GaSc2N3 (P-3m1) | DFT (LDA) | theoretical VBM–CBM gap: 0.67 eV
ZnCaMgO3 (P3m1) | DFT (PBE) | electron band mass: 0.30 mₑ
MgSc2GeO6 (P4/mmm) | DFT (PBEsol) | calculated density: 4.618 g/cm³ | mean NN distance: 1.951 Å | unit cell dimension a: 3.695 Å | c-axis lattice parameter: 7.450 Å | average nearest-neighbor distance at the 12-coordinate Sc site: 2.632 Å
hcp Cd (P63/mmc) | DFT (PBEsol) (remark: doubtful) | Fermi velocity averaged over the Fermi surface: 14.18 10⁵ m/s
HfAl2SnO6 (P4/mmm), at 2 GPa | HSE06@PBE | theoretical Eg^dir: 3.171 eV
antifluorite Mg2Si | DFT (PBEsol) | calculated density: 2.014 g/cm³ | mean NN distance: 2.739 Å | unit cell dimension a: 6.324 Å | average nearest-neighbor distance at the 8-coordinate Si site: 2.739 Å [expt.: density 1.94 g/cm³ (300 K), a = 6.39 Å (β, cubic, precipitate phase in Al-Mg-Si alloys)]
vacancy-ordered double perovskite Cs2TeI6 | DFT (r2SCAN) | V/N: 46.8 Å^3/atom
Ca4GeN4 (P21/c), +1.5% biaxial strain in the (010) plane | DFT (PBEsol) | V/N: 15.5 Å^3/atom
TeSO6 (R-3), at 4.5 GPa | DFT (PBEsol) | lowest ω_opt(Γ) (< 0 if imaginary): 253.5 cm⁻¹ | mean electronic dielectric constant ε∞: 6.076 | directionally averaged long-wavelength refractive index: 2.465
ZrHfO4 (P-4m2), +1.6% uniaxial strain along [110], other dimensions held | DFT (PBE) | theoretical VBM–CBM gap: 4.10 eV
GaIn5As6 (P31m) | PET-OMAD-S (machine-learned potential) | bulk modulus B0: 54 GPa
Ga2CdS4 (Fd-3m) | DFT (r2SCAN) | hole effective mass (harmonic mean over directions): 0.672 mₑ [expt.: Ga2CdS4 (I-4): hole mass 0.59 m_e (single crystal, 10 K, analysis of measured exciton spectra)]